First-principles data

We ran WC on D022 VPt3 in I4/mmm (under uniaxial strain of -3% in the [001] direction) and found that its total magnetic moment per atom is 0.10 μ_B/atom. As measured, unstrained VPt3 (I4/mmm) has a saturation moment per atom of 0.025 μB (4.2 K, high-field magnetization to 150 kOe).